We ran r²SCAN+SOC on AlAuTi (space group P63/mmc) (biaxially strained by -1.5% in the (10-10) plane) and found that its volume is 15.8 A^3/atom.
We ran DFT-r2SCAN on PbCd2O4 (space group Pbam) and found that its volume is 13.5 A^3/atom.
We ran DFT-r2SCAN on Ru6NbSi5 (space group Cmmm) and found that its volume is 13.0 A^3/atom.
We ran r²SCAN+rVV10 on CSe2 (carbon diselenide) (space group Pa-3) (4 GPa) and found that its volume is 23.2 A^3/atom.
When CdZn2HgTe4 (space group I-4) is calculated with PET-MAD-S 1.6 (machine-learned potential), the volume is 31.7 A^3/atom.
When Zr3S4Te2 (space group P3m1) (4.5 GPa) is calculated with r²SCAN+D3(BJ), the volume is 22.9 A^3/atom.
When Ruddlesden–Popper Ti2Sr3O7 (space group I4/mmm) (biaxially strained by -1.5% in the (110) plane) is calculated with PET-OMat-S+D3(BJ) (machine-learned potential), the volume is 12.7 A^3/atom. When unstrained Ti2Sr3O7 (I4/mmm) is measured, the volume is 12.92 Å³/atom (diffraction).
We ran DFT-r2SCAN on L21 AlCo2Nb and found that its volume is 13.0 A^3/atom.
We ran PET-OMat-S (machine-learned potential) on Sn2InPd3 (space group P-6m2) (2 GPa) and found that its volume is 20.6 A^3/atom.
When Au2Al3Zn (space group Pn-3m) is calculated with MACE-MPA-0 (machine-learned potential), the volume is 18.7 A^3/atom.
We ran DFT-PBEsol on ordered K0.5Na0.5TlCl4 (space group I-4) (uniaxial strain ε = -1% along [100]) and found that its volume is 28.0 A^3/atom.
When AlCu2Ba (space group R-3m) is calculated with DFT-PBEsol, the volume is 22.2 A^3/atom.
When δ′-dititanium nitride (uniaxial strain ε = +1.2% along [001]) is calculated with WC, the volume is 12.5 A^3/atom. In experiments on unstrained Ti2N (I41/amd), the volume is 12.58 Å³/atom (diffraction).
We ran r²SCAN+D3(BJ) on C8H6N2O2S4 (space group P-1) (6 GPa) and found that its volume is 9.8 A^3/atom. As measured, C8H6N2O2S4 (P-1) at ambient pressure has a volume of 12.81 Å³/atom (298 K, diffraction).
When Ir2TaYSb2 (space group Pmn21) is calculated with DFT-HSE06, the volume is 21.2 A^3/atom.
When B2 PdTi (2.5 GPa) is calculated with MEAM (force field), the volume is 15.4 A^3/atom. Measurements on PdTi (Pm-3m) at ambient pressure find a volume of 16.08 Å³/atom (diffraction).
When B2 GaCo (15 GPa) is calculated with DFT-HSE06, the volume is 10.7 A^3/atom. As measured, GaCo (Pm-3m) at ambient pressure has a volume of 11.92 Å³/atom (diffraction).
We ran SevenNet-0 (machine-learned potential) on ordered SrZr0.5Ti0.5O3 (space group C2/m) and found that its volume is 13.3 A^3/atom.
When Au5Ta (space group P4/mmm) (uniaxial strain ε = +1.5% along [100]) is calculated with PET-OMat-S (machine-learned potential), the volume is 17.9 A^3/atom.
When Cd6Ni (space group R-3) is calculated with DFT (LDA), the volume is 17.9 A^3/atom.
We ran DFT-PBEsol on TlAg2 (space group Cmcm) and found that its volume is 19.5 A^3/atom.
We ran PET-OMat-S (machine-learned potential) on Co2SbO6 (space group P-31m) and found that its volume is 9.7 A^3/atom.
We ran PET-MAD-S 1.6+D3(BJ) (machine-learned potential) on LaTaN2O (space group Fmmm) and found that its volume is 13.0 A^3/atom.
When Ag3P11 (space group Cm) (1.5 GPa) is calculated with revTPSS, the volume is 19.8 A^3/atom. As measured, Ag3P11 (Cm) at ambient pressure has a volume of 20.31 Å³/atom (diffraction).